With B3LYP, we obtain for C14 HfMn2 in P63/mmc a formation energy of 0.0 eV/atom. In the lab, HfMn2 (P63/mmc) shows a formation enthalpy of -61 kJ/mol (give or take 0.021, by direct synthesis calorimetry).

Calculations on corundum-type Ti2O3 in R-3c with revTPSS yield a formation energy of -2.9 eV/atom. Experimentally, it has a formation enthalpy of -1520.9 kJ/mol (β, 298 K).

With MS2, we obtain for Heusler Ni2NbGa in Fm-3m a formation energy of -0.4 eV/atom.

With SCAN, we obtain for Ca4LaO(BO3)3 in Cm a formation energy of -3.2 eV/atom.

With rVV10, we obtain for CeRh3 in Pm-3m, #221 a formation energy of -0.6 eV/atom.

Calculations on rock salt silver fluoride in Fm-3m, #225 with optB88-vdW yield a formation energy of -1.1 eV/atom. As measured, it has a formation enthalpy of -202.9 kJ/mol (298 K).

With r2SCAN+D4, we obtain for B2 zirconium cobalt a formation energy of -0.3 eV/atom. Experiment gives it a formation enthalpy of -71.6 kJ/mol (298 K, direct synthesis calorimetry).

Calculations on ZrCl4 in P2/c with DFT-PBEsol yield a formation energy of -1.9 eV/atom. As measured, it has a formation enthalpy of -982 kJ/mol, or -2.036 eV/atom (298 K).